Hf3BN (P2_1/m), (001) face; r²SCAN; work function 3.82 eV
ordered Ga0.25Al1.75O3 (R-3), (12-32) face; r²SCAN; surface energy 1.90 J/m²
IrTe (P-3m1); r2SCAN+D4; formation energy 0.09 eV per atom
Ti6InGa (P-6m2); PBEsol; volume 16.6 Å³ per atom
Cd5S5HCl (Pmn2_1); r2SCAN+rVV10; net magnetic moment 0.00 μB per atom
3R-NbS2 (R3m); vdW-DF-cx; formation energy -1.14 eV per atom [experiment: NbS2 (phase not stated): formation enthalpy = -356 kJ/mol (298.15 K)]
TlSbSi2S6 (C2/c); r2SCAN+rVV10; volume 27.7 Å³ per atom
Li11Ti24N36 (Pmmm); PBEsol; calculated band gap 0.00 eV
La4GeS2 (Cmcm); r²SCAN; shear modulus 30 GPa; Young's modulus 77 GPa
MnCoSb2 (P-3m1), (10-11) surface; r²SCAN; work function 4.19 eV
B2 MnNi (Pm-3m), (110) surface, slab: large; RPBE; adsorption energy of H by RPBE -0.44 eV; adsorption energy of N by RPBE -0.36 eV; adsorption energy of H less that of N by RPBE -0.08 eV
β-Mg3As2; r²SCAN; shear modulus 26.5 GPa; Young's modulus 69 GPa
Ba3NTe (Cmcm); r²SCAN; formation energy -1.11 eV per atom
AlCd2CuTe4 (I-4), H_i defect; r2SCAN+rVV10, against HSE06's band edges; defect's donor level, below the conduction-band bottom 0.97 eV; defect's acceptor level, above the valence-band top 0.81 eV; defect's deepest level, from the nearer band edge 0.81 eV; formation energy of interstitial H⁺ at the valence-band top 1.12 eV
TaGaTe2 (P-6m2); r²SCAN; formation energy -0.11 eV per atom
TcLa15O16Se4S8 (Pm); r²SCAN; formation energy -2.97 eV per atom
W2ScAgO8 (C2/c); r²SCAN; net magnetic moment 0.00 μB per atom
Be31GeTe32 (P-43m); r²SCAN; volume 23.1 Å³ per atom
V17S32 (R3m); r²SCAN; volume 18.0 Å³ per atom
Tm2OS2 (P2_1/c); HSE06 (remark: 4f levels left out); calculated band gap 3.66 eV
BaZn(CN2)2 (I-42d); HSE06; calculated least direct gap 5.08 eV; calculated band gap with spin-orbit coupling 5.05 eV
Al2Ga4Ir2Co3 (P-3m1), (01-14) face, NM calculation; PBEsol; surface energy 1.69 J/m²
HfErN2 (I4_1/amd); r²SCAN; density 12.33 g/cm³; energy above competing phases 48 meV/atom; states at Fermi level 0.22 per eV per atom
Bi3GdO6 (C2/c); HSE06; calculated band gap 3.84 eV
Co3H4P2O8 (R-3m); r2SCAN+U+rVV10; exfoliation energy 12.8 meV/Å²
Al4Mg3O9 (P-1), Cu_i defect; r2SCAN, against HSE06's band edges; defect's donor level, below the conduction-band bottom 0.56 eV; defect's deepest level, from the nearer band edge 2.26 eV
Be2B2PN5 (C2); r²SCAN; shear modulus 258 GPa; Young's modulus 598 GPa
SnNb2O6 (C2/c); DD-RSH-CAM with spin-orbit coupling; calculated band gap 2.82 eV [experiment: optical gap = 2.33 eV (roughly, with about 2.45 eV in most powders from a flux, at an unstated temperature, by diffuse reflectance)]
Sc4AsTe4 (I4/m), (001) surface, slab: large; r²SCAN; adsorption energy of H by r2SCAN 0.37 eV; adsorption energy of N by r2SCAN 0.11 eV; adsorption energy of H less that of N by r2SCAN 0.27 eV
Sn2KGe3 (Cmcm), isolated P impurity; r²SCAN; heat of solution of P 0.08 eV; heat of solution of P at saturation 0.71 eV; change of volume by one atom of P -1.1 Å³; excess of the heat at saturation over that from the element 0.62 eV
TiSi10P12 (P3m1); r²SCAN; formation energy -0.25 eV per atom
RhO2 (Pnma); r2SCAN+rVV10; net magnetic moment 0.00 μB per atom